r²SCAN+D3(BJ)-ATM+SOC predicts that CIN (R3m) (P = 1 GPa) has a hole mass (harmonic mean over directions) of 1.342 m_e.
DFT-PBEsol gives ordered Hf0.5Zr0.5Ag4 (C2/m) (ε_[100] = +2.4%, uniaxial) a volume of 18 Å³/atom.
r²SCAN+SOC gives ZrTi5AlSb2 (Amm2) (remark: doubtful: it includes the strain energy of another functional's geometry) a formation energy of -0.4 eV/atom.
GW (G0W0@PBE) gives NaNCO (R3m) (at 8 GPa) a computed band gap of 7.8 eV.
DFT (r2SCAN) gives MnRhP (P-62m) an elastic constant C13 of 110.5 GPa, an elastic constant C33 of 230.6 GPa, an elastic constant C44 of 83.07 GPa, a largest spin moment on one atom of 3.634 μB, a Poisson's ratio (Hill average) of 0.301 and a longitudinal speed of sound in a polycrystal of 5.841 km/s.
DFT-PBEsol gives YMnFeSi2 (F222) (ordered F222 structure) a formation energy of -0.7 eV/atom.
DFT (r2SCAN) predicts that PdPt3Ga8 (Pm-3m) (remark: doubtful) has a density of states within about 0.4 eV of the Fermi level of 0.335 states/eV per atom.
DFT-PBEsol predicts that Fe4Co4SiGe3 (Pm) has a volume of 11 Å³/atom.
r²SCAN-L gives 2H-InAgO2 a mean electron effective mass of 0.30 m_e.
DFT (r2SCAN) gives NaRhF6 (R-3) (+0.5% biaxial strain in the (0001) plane) a computed band gap of 0.0 eV.
hybrid DFT (HSE06) predicts that Cu2ZnSi2 (C2/m) (-2% biaxial strain parallel to (001)) has a computed band gap of 0.0 eV.
DFT-PBEsol gives CoNi2Ga (P4/mmm) a lowest optical phonon at the zone centre (negative if imaginary) of 163.9 cm⁻¹.
PBE0 gives Ti2Sn3S5Se5 (Cm) (+4.5% biaxial strain parallel to (001)) a computed smallest direct gap of 1.516 eV.
PET-OMat-S (machine-learned potential) predicts that aluminum diboride (P6/mmm) (ε_[1-100] = +2%, uniaxial) has an energy relative to the unstrained cell of 5.392 meV/atom and a uniaxial stress, positive in tension of 9.985 GPa.
r²SCAN+rVV10 predicts that W2Zr2S5Se3 (P3m1) has a density of 6.087 g/cm³, a mean distance to the nearest neighbour of 2.532 Å, a lattice constant a of 3.508 Å, a lattice constant c of 24.26 Å and a mean distance from the Zr site to its 6 nearest neighbours of 2.560 Å.
DFT (r2SCAN) predicts that WMoSi3C5 (R3m) (-1.5% biaxial strain parallel to (0001)) has a volume of 11 Å³/atom.
PET-OMat-S (machine-learned potential) predicts that Ba3SnBr2 (Immm) has a formation energy of -1.5 eV/atom.
DFT (r2SCAN) gives chalcopyrite AuInS2 a density of 6.470 g/cm³, a mean distance to the nearest neighbour of 2.498 Å, a lattice constant a of 5.796 Å, a lattice constant c of 11.49 Å and a mean distance from the Au site to its 4 nearest neighbours of 2.512 Å.
MACE-MPA-0 (machine-learned potential) gives SrAg3 (P63/mmc) a shear modulus (Hill average) of 12.50 GPa, a Young's modulus (Hill average) of 32.90 GPa, an energy relative to the R-3m structure of -12.07 meV/atom, a Poisson's ratio (Hill average) of 0.317, a longitudinal speed of sound in a polycrystal of 2.632 km/s and a transverse speed of sound in a polycrystal of 1.364 km/s.
DFT (LDA) gives AlGa4NP4 (R3m) a volume of 18 Å³/atom.
MS1 gives tantalum diselenide (R-3m) (ε = +2.4% along [1-100], all other strain components zero) a density of states within about 0.2 eV of the Fermi level of 0.566 states/eV per atom and a mean Fermi velocity of 4.823 10⁵ m/s.
DFT (r2SCAN) predicts that Al5N2P2As (I-4m2) (at the lattice parameters of Al5N2P2Sb) has a density of states within about 0.2 eV of the Fermi level of 0.064 states/eV per atom.
DFT (r2SCAN) gives Y2TaNbO8 (P2) a volume of 12 Å³/atom.
DFT (LDA) predicts that anatase-type stannic oxide (remark: doubtful: it includes the strain energy of another functional's geometry) has an energy relative to the Pbca structure of 26.46 meV/atom.
PET-OMat-S (machine-learned potential) gives MnFe2Pt2Ni5 (P4mm) a volume of 12 Å³/atom.
DD-RSH-CAM predicts that AgAl2S3I (Cm) has a computed smallest direct gap of 3.644 eV.
DFT-PBEsol gives HgGa4As4S (R3m) (-2.4% biaxial strain in the (10-10) plane) a volume of 22 Å³/atom.
PET-OMat-S (machine-learned potential) gives Ga5Al3Sb5As3 (Pm) a shear modulus (Hill average) of 27.25 GPa, a Young's modulus (Hill average) of 68.50 GPa, a Poisson's ratio (Hill average) of 0.257, a Vickers hardness (empirical estimate) of 4.114 GPa, a longitudinal speed of sound in a polycrystal of 4.224 km/s and a transverse speed of sound in a polycrystal of 2.416 km/s.
DFT-PBEsol gives K2PbSnGeS4 (Cm) (at the lattice parameters of K2PbSnGeSe4) an onset of strong absorption (10 per μm) of 1.481 eV, a reflectance at 589 nm of 27.05 %, a refractive index at 589 nm of 3.038, an extinction coefficient at 589 nm of 0.594, a refractive index at 193 nm of 1.152 and an extinction coefficient at 193 nm of 1.709.
hybrid DFT (HSE06) gives Ga2CrTeO8 (Cmmm) (-2.4% biaxial strain in the (001) plane) a net magnetic moment of 0.2 μB/atom.
DFT (r2SCAN) gives VCo3 (P63/mmc) (-1.5% biaxial strain parallel to (0001)) a lattice constant a of 4.850 Å, a lattice constant c of 12.09 Å, a density of 9.214 g/cm³, a mean distance to the nearest neighbour of 2.405 Å, a shortest distance from V to its first shell of neighbours of 2.423 Å and a longest distance from V to its first shell of neighbours of 2.500 Å. In experiments on unstrained VCo3 (P63/mmc), a = 5.032, c = 12.27 Å (diffraction).
PBEsol+DMFT gives MoPtGa (Cmmm) (ε_[100] = -1%, uniaxial) a largest lasting moment of a d shell in the paramagnet of 0.144 μB, a largest instantaneous moment of a d shell of 1.776 μB and a mass enhancement of the quasiparticles of 1.110.